{"compound": "antifluorite Li2S", "method": "DFT (r2SCAN)", "average volume per atom [A^3/atom]": 15, "experiment": "volume = 15.62 Å³/atom (diffraction)"}
{"compound": "Sb5B24O2N22Br6F", "space_group": "P1", "method": "hybrid DFT (HSE06)", "calculated energy gap [eV]": 1.2}
{"compound": "CoTeO4", "space_group": "P21/c", "method": "r2SCAN+U", "calculated energy gap [eV]": 1.2, "experiment": "band gap = 2.42 eV (dirutile-type monoclinic, optical absorption spectroscopy)"}
{"compound": "InCmO3", "space_group": "R3c", "method": "DFT (r2SCAN)", "formation enthalpy [eV/atom]": -2.6}
{"compound": "VLa6N", "space_group": "P4/nmm", "method": "DFT (r2SCAN)", "density [g/cc]": 5.99, "cohesive energy E_c [eV/atom]": 4.50, "N(E_F) [per eV per atom]": 0.90}
{"compound": "GeSi2N4", "space_group": "P21/m", "method": "r2SCAN+rVV10", "total magnetic moment per atom [μB per atom]": 0.0}
{"compound": "BeCo4Si8", "space_group": "Cmmm", "method": "DFT (r2SCAN)", "total magnetic moment per atom [μB per atom]": 0.0}
{"compound": "Hg2Ag2GeO5", "space_group": "I41/amd", "method": "r2SCAN+rVV10", "density [g/cc]": 9.00, "decomposition energy (negative if stable) [meV/atom]": 171, "cohesive energy E_c [eV/atom]": 3.25, "N(E_F) [per eV per atom]": 0.12}
{"compound": "Mg3MoN4", "space_group": "P63mc", "method": "DFT (r2SCAN)", "bulk modulus [GPa]": 128}
{"compound": "InZn2SbN4", "space_group": "I-4", "method": "DFT (r2SCAN)", "average volume per atom [A^3/atom]": 14}
{"compound": "IrCaO4", "space_group": "Pbcn", "method": "DFT (r2SCAN)", "density [g/cc]": 6.07, "decomposition energy (negative if stable) [meV/atom]": -4, "cohesive energy E_c [eV/atom]": 5.08}
{"compound": "Ga3Ge2", "space_group": "Cmmm", "method": "DFT (r2SCAN)", "formation enthalpy [eV/atom]": 0.2}
{"compound": "TaBO4", "space_group": "I41/a", "method": "hybrid DFT (HSE06)", "calculated minimum direct band gap [eV]": 4.93, "density [g/cc]": 8.78, "decomposition energy (negative if stable) [meV/atom]": 223, "experiment": "TaBO4 (behierite, I41/amd): density = 7.86 g/cm³"}
{"compound": "Bi3Cr2", "space_group": "P21/c", "method": "r2SCAN+rVV10", "total magnetic moment per atom [μB per atom]": 0.0}
{"compound": "TaF", "space_group": "P-1", "method": "DFT (r2SCAN)", "average volume per atom [A^3/atom]": 16}
{"compound": "full-Heusler MnRh2Si (210) surface", "method": "DFT (r2SCAN)", "electron work function [eV]": 4.2}